CsBF4 (Pnma): calculated and measured properties

### Density
| source | value | notes |
|---|---|---|
| PBEsol | 3.42 g/cm³ | calculated |
| r2SCAN | 3.44 g/cm³ | calculated |
| r2SCAN+rVV10 | 3.6 g/cm³ | calculated |
| r2SCAN0 | 3.46 g/cm³ | calculated |
| HSE06 | 3.249 g/cm³ | calculated |
| experiment | 3.305 g/cm³ | barite type |

### Formation energy
| source | value | notes |
|---|---|---|
| PBEsol | -3.067 eV/atom | calculated |
| PET-MAD-S 1.6+D3(BJ) (machine-learned potential) | -3.305 eV/atom | calculated |
| r2SCAN | -3.261 eV/atom | calculated |
| SevenNet-0 (machine-learned potential) | -3.013 eV/atom | calculated |
| HSE06 | -3.186 eV/atom | calculated |
| r2SCAN+rVV10 | -3.293 eV/atom | calculated |
| r2SCAN0 | -3.353 eV/atom | calculated |
| experiment | -1887.8 kJ/mol, or -3.261 eV/atom | formation enthalpy, 298 K |
| experiment | -1888 kJ/mol, or -3.261 eV/atom | formation enthalpy, 298.15 K, National Bureau of Standards critical evaluation of thermochemical measurements |

### Volume
| source | value | notes |
|---|---|---|
| r2SCAN+rVV10 | 16.89 Å³/atom | calculated |
| HSE06 | 18.71 Å³/atom | calculated |
| r2SCAN0 | 17.58 Å³/atom | calculated |
| PET-MAD-S 1.6+D3(BJ) (machine-learned potential) | 17.28 Å³/atom | calculated |
| PBEsol | 17.8 Å³/atom | calculated |
| r2SCAN | 17.69 Å³/atom | calculated |
| experiment | 18.12 Å³/atom | diffraction |
| experiment | 18.14 Å³/atom | diffraction |